Computed values

| formula | space group | case | theory | remark | average volume per atom [Å^3/atom] | measured |
|---|---|---|---|---|---|---|
| RbZn2BO3Br2 | R32 | - | r2SCAN | - | 23 | - |
| BaCo2F6 | P-31m | +0.8% uniaxial strain along [11-20] | r2SCAN | - | 16 | - |
| LaGaSe$_{2}$ | #26 | - | HISS | - | 25 | - |
| MgZr$_{3}$ | #221 | - | SCAN | - | 22 | - |
| post-perovskite magnesium metagermanate | #63 | - | r2SCAN | - | 9 | MgGeO3 (C2/c): volume 10.88 Å³/atom (293 K, diffraction) |
| MgGa$_{3}$ | #221 | - | LDA | - | 17 | - |
| IrCrO4 | Cmmm | - | PBEsol | - | 10 | - |
| KLuSe$_{2}$ | #164 | under biaxial strain of -2% in the (10$\bar{1}$0) plane | r2SCAN+D3(BJ)-ATM+SOC | - | 27 | - |
| ferroelectric LiTaO3 | R3c | at 15 GPa | optPBE-vdW | - | 10 | LiTaO3 (R3c) at ambient pressure: volume 10.56 Å³/atom (diffraction) |
| Hf2Ti2Al3 | P6/mmm | - | PBEsol | - | 17 | - |
| ScPdIn$_{5}$ | #123 | - | optB88-vdW | - | 23 | - |
| Cr2Ga | I4/mmm | - | GAM | - | 12 | - |
| BaSrCu$_{2}$As$_{2}$ | #164 | - | r2SCAN | - | 24 | - |
| CuAgTe₄O₁₀ | P-1, triclinic | - | r2SCAN+D3(BJ) | - | 15 | - |
| Sn$_{3}$TeSe$_{5}$ | #146 | under biaxial strain of -1.5% in the (0001) plane | rVV10 | - | 28 | - |
| BaSrNF | #160 | - | HSE06 | - | 21 | - |
| ordered Mg$_{0.25}$Hg$_{0.75}$O | #65 | - | SevenNet-l3i5 (machine-learned potential) | - | 14 | - |
| GeTi$_{2}$SiSb$_{2}$ | #115 | - | r2SCAN | - | 18 | - |
| Mo2RuIr5Al4 | I4/mmm | -0.8% uniaxial strain along [100] | PBEsol | - | 14 | - |
| tantalum tetraboride | #194 | - | LDA | - | 8 | - |
| LiFeCl$_{4}$ | #82 | - | PET-OMat-S (machine-learned potential) | doubtful: it relaxed to a cell whose proportions differ from the given one's by over 8% | 30 | - |
| magnesium metastannate | #74 | - | rigid-ion Morse (force field) | - | 11 | - |
| BaSnN | #131 | - | MACE-MPA-0 (machine-learned potential) | - | 24 | - |
| MoAgNi2 | I-4m2 | - | AM05 | - | 13 | - |
| LaIr$_{2}$B$_{2}$N | #139 | uniaxial strain ∥ [001]: +0.8% | LDA | - | 12 | - |
| Mg2YRu2 | I4/mmm | - | LDA | doubtful | 19 | - |
| MnCu2Al Heusler alloy | Fm-3m | - | HSE06 | - | 14 | volume 13.17 Å³/atom (diffraction) |
| TiSn$_{2}$S$_{3}$Se$_{3}$ | #156 | - | r2SCAN+D3(BJ) | - | 23 | - |
| TaWSi$_{2}$C$_{4}$ | #156 | - | MS-PBEl | - | 12 | - |
| TiPtSi | #186 | - | PBEsol | - | 15 | - |
| RhPt$_{5}$ | #65 | under biaxial strain of -3% in the (010) plane | MACE-MPA-0 (machine-learned potential) | - | 15 | - |
| Zr$_{4}$PdAu | #123 | - | r2SCAN | - | 21 | - |